According to DFT (PBE), MoCo$_{3}$ [Pm-3m] has a V/N of 11.5 A^3/atom. Experimentally, MoCo3 (P63/mmc) has a volume of 11.69 Å³/atom (diffraction).
At the DFT-LDA level, CaPbTi$_{2}$O$_{6}$ [P4/mmm] shows a V/N of 11.4 A^3/atom.
At the DFT (PBE) level, Ti$_{3}$Al [I4/mmm] shows a V/N of 16.7 A^3/atom. Experimentally, Ti3Al (P63/mmc) has a volume of 16.72 Å³/atom (300 K, diffraction).
According to SevenNet-0 (machine-learned potential), Ba$_{2}$BiNbO$_{6}$ [Pmm2] has a V/N of 18.3 A^3/atom.
According to PET-OMAD-S+D3(BJ) (machine-learned potential), WMoS$_{4}$ [P-6m2] has a V/N of 16.4 A^3/atom.
At the PET-OMat-S (machine-learned potential) level, rhombohedral Mg2AsBr [R3m, No. 160] (at 8 GPa) shows a V/N of 23.7 A^3/atom.
At the GFN1-xTB (tight binding) level, AlB3P4 [P-43m] shows a V/N of 14.3 A^3/atom.
At the PET-OMat-S (machine-learned potential) level, GaBP$_{2}$ [P-4m2] (at 20 GPa) shows a V/N of 13.8 A^3/atom.
At the DFT (PBEsol) level, TaVN [P4/nmm] shows a V/N of 11.4 A^3/atom.
At the DFT (PBE) level, NaLiNb$_{2}$O$_{6}$ [R3] shows a V/N of 11.8 A^3/atom.
At the PET-MAD-S 1.6 (machine-learned potential) level, Rb$_{2}$PtC$_{2}$ [P-3m1] shows a V/N of 25.8 A^3/atom. As measured, Rb2PtC2 (P-3m1) has a volume of 26.08 Å³/atom (diffraction).
At the DFT (PBE) level, rock-salt CsBr [Fm-3m] shows a V/N of 50.4 A^3/atom.